{"compound": "CaLa2FeO6", "space_group": "C2/m", "method": "r²SCAN+U", "atomic volume [A^3/atom]": 13.4}
{"compound": "NiTeS", "space_group": "Pmn21", "method": "r²SCAN", "atomic volume [A^3/atom]": 19.5}
{"compound": "Ba6Mn5O16", "space_group": "#64", "experiment": "volume = 13.88 Å³/atom (diffraction)", "method": "r²SCAN+U", "atomic volume [A^3/atom]": 14.0}
{"compound": "IrIn", "space_group": "C2/m", "method": "r²SCAN", "atomic volume [A^3/atom]": 18.2}
{"compound": "CuLa2S5Sb", "space_group": "#36", "method": "r²SCAN", "atomic volume [A^3/atom]": 23.5}
{"compound": "AlS3Y", "space_group": "#62", "method": "r²SCAN", "atomic volume [A^3/atom]": 19.2}
{"compound": "Al5La2Pt3", "space_group": "#36", "method": "r²SCAN", "atomic volume [A^3/atom]": 19.4}
{"compound": "Ag2BaIn10", "space_group": "#69", "method": "r²SCAN", "atomic volume [A^3/atom]": 26.1}
{"compound": "ScNiRuZn", "space_group": "Pmmm", "method": "r²SCAN", "atomic volume [A^3/atom]": 14.0}
{"compound": "ordered BaPt3Sb0.5P0.5", "space_group": "#12", "method": "r²SCAN", "atomic volume [A^3/atom]": 22.2}
{"compound": "BaSrSn6", "space_group": "R-3m", "method": "r²SCAN", "atomic volume [A^3/atom]": 30.8}
{"compound": "Pt5Zn3", "space_group": "Cmmm", "method": "r²SCAN", "atomic volume [A^3/atom]": 14.5}
{"compound": "CsKSeO3", "space_group": "P-3m1", "method": "r²SCAN", "atomic volume [A^3/atom]": 21.1}
{"compound": "GaPtRh", "space_group": "#62", "method": "r²SCAN", "atomic volume [A^3/atom]": 14.3}
{"compound": "Cl4FrMnTl", "space_group": "#11", "method": "r²SCAN+U+rVV10", "atomic volume [A^3/atom]": 31.2}
{"compound": "CSi6V10", "space_group": "#162", "method": "r²SCAN", "atomic volume [A^3/atom]": 12.3}
{"compound": "CaGa4", "space_group": "#139", "method": "r²SCAN", "atomic volume [A^3/atom]": 19.8}
{"compound": "Ba2CuPd3Sb4", "space_group": "#115", "method": "r²SCAN", "atomic volume [A^3/atom]": 24.4}
{"compound": "PPd2Sr8", "space_group": "#12", "method": "r²SCAN+rVV10", "atomic volume [A^3/atom]": 41.4}
{"compound": "ordered Ba2In0.5Ga0.5", "space_group": "#123", "method": "r²SCAN+rVV10", "atomic volume [A^3/atom]": 44.9}
{"compound": "C11H15N5OS2", "space_group": "P-1", "method": "r²SCAN+rVV10", "atomic volume [A^3/atom]": 9.9}
{"compound": "Rb2ZnSnTe4", "space_group": "I-42m", "method": "r²SCAN+rVV10", "atomic volume [A^3/atom]": 34.6}
{"compound": "NiRh2Pt", "space_group": "I-4m2", "method": "r²SCAN", "atomic volume [A^3/atom]": 13.5}
{"compound": "Ge3InLa9S21", "space_group": "#146", "method": "r²SCAN", "atomic volume [A^3/atom]": 24.2}
{"compound": "Fr3KO8Te2", "space_group": "#164", "method": "r²SCAN", "atomic volume [A^3/atom]": 23.4}
{"compound": "Cu9LaSr2", "space_group": "#166", "method": "r²SCAN", "atomic volume [A^3/atom]": 17.2}
{"compound": "C6H16Cl6N4O4Re", "space_group": "#2", "experiment": "volume = 11.73 Å³/atom (100 K, diffraction)", "method": "r²SCAN+rVV10", "atomic volume [A^3/atom]": 11.4}
{"compound": "Mg8In2Bi", "space_group": "C2/m", "method": "r²SCAN", "atomic volume [A^3/atom]": 23.2}
{"compound": "CeK3P2", "space_group": "#72", "method": "r²SCAN+rVV10", "atomic volume [A^3/atom]": 36.0}
{"compound": "CN2Ti4", "space_group": "#63", "method": "r²SCAN", "atomic volume [A^3/atom]": 10.6}
{"compound": "Ca8Mg", "space_group": "#139", "method": "r²SCAN", "atomic volume [A^3/atom]": 40.2}
{"compound": "C8H6N4O8", "space_group": "#14", "method": "r²SCAN+rVV10", "atomic volume [A^3/atom]": 10.5}